Ag3BiS4 (I-42m) was studied in rev-vdW-DF2, where its formation energy per atom equals -0.11 eV atom⁻¹.
HfS2 (R-3m) (+1% uniaxial strain along [0001], other dimensions held) was studied in HSE06+D3, where its calculated lowest direct band-gap energy E_dir equals 2.958 eV, its E(ε) − E(0) equals 0.007 meV/atom and its σ (uniaxial, tension positive) equals 0.198 GPa.
AlInW2O8 (P-3m1) was studied in r²SCAN (remark: doubtful), where its hole effective mass mh* harmonically averaged over directions equals 3.254 m₀.
Cu3Rh (Immm) was studied in SevenNet-0 (machine-learned potential), where its maximum zone-centre vibrational frequency of the computational cell equals 251.9 cm^-1.
ZrTiSi (I4/mmm) (biaxial ε∥ = +2.4%, (001) plane) was studied in PET-OMat-S (machine-learned potential) (remark: without LO-TO splitting), where its highest optical phonon frequency at Γ equals 321 cm^-1.
When Co2As2O7 (P-1) is measured, the volume is 11.81 Å³/atom (295 K, diffraction). Within r²SCAN, β-cobalt(II) pyroarsenate is found to have a volume per atom of 11.8 Å³/atom.
Within PBEsol, CsRb3K2As2 (P3m1) (+1% axial strain in the [0001] direction) is found to have a DOS within ~0.2 eV of EF of 0.515 states/eV per atom, an E(ε) − E(0) of 0.271 meV/atom and a σ (uniaxial, tension positive) of 0.211 GPa.
Sr3P2 (tristrontium diphosphide) (C2/m) was studied in PET-OMat-S (machine-learned potential), where its compression modulus equals 34 GPa.
NaAgPbSnCl6 (R3) was studied in N12-SX, where its hole effective mass mh* harmonically averaged over directions equals 1.341 m₀ and its Na2PbSnCl6–Ag2PbSnCl6 mixing energy (R3 endmembers as reference) equals 5.897 meV/atom.
Within PBEsol+D3(BJ), K3Lu3Se2S4 (C2/m) (remark: doubtful: it includes the strain energy of another functional's geometry) is found to have a KLuSe2–KLuS2 mixing energy (P-3m1 endmembers as reference) of 4.474 meV/atom.
HfNb2Al (P4/mmm) (keeping the TaNb2Al lattice) was studied in HSE06, where its DOS within ~0.2 eV of EF equals 0.660 states/eV per atom and its average Fermi velocity equals 3.824 10⁵ m/s.
Within AM05, CrB (Cmcm) (remark: without LO-TO splitting) is found to have a highest optical phonon frequency at Γ of 855 cm^-1.
Within HSE06, ZnHg3Se4 (Amm2) (remark: doubtful: it includes the strain energy of another functional's geometry) is found to have a HgSe–ZnSe mixing energy (P42/mnm endmembers as reference) of 17.24 meV/atom.
Within r²SCAN, Pb4HgS3Se2 (I4mm) (remark: without LO-TO splitting) is found to have a highest optical phonon frequency at Γ of 207 cm^-1.
Pt5CdP (P4/mmm) was studied in OFR2, where its volume per atom equals 15.6 Å³/atom.
InSnTe3 (P-31m) was studied in HSE06+D3(BJ), where its polycrystalline shear modulus in the Voigt-Reuss-Hill approximation equals 14.27 GPa, its aggregate Young's modulus Y (VRH) equals 37.61 GPa, its single-crystal elastic constant C11 equals 78.74 GPa, its single-crystal elastic constant C12 equals 29.04 GPa, its single-crystal elastic constant C13 equals 17.16 GPa and its single-crystal elastic constant C33 equals 43.34 GPa.